Computed values

Na2MnO3 in C2/m by GGA-PBE => volume 10.7 A^3/atom
Ti2SbTe2 in R-3m by GGA-PBE => volume 26.0 A^3/atom
TaOF3 in P-4 by r2SCAN+rVV10 => volume 13.0 A^3/atom
K2CoMnO4 in I-4 by r2SCAN+U => volume 14.7 A^3/atom
Fe3Ni3Ge2 in P-4m2 by r²SCAN => volume 11.7 A^3/atom
CuBr in Fddd by r²SCAN => volume 22.3 A^3/atom [observed: CuBr (F-43m): volume 23.09 Å³/atom (diffraction)]
Sc3CoC4 in Immm by r²SCAN => volume 11.1 A^3/atom [observed: volume 11.11 Å³/atom (293 K, diffraction)]
K3PdBi in Cmcm by r²SCAN => volume 37.3 A^3/atom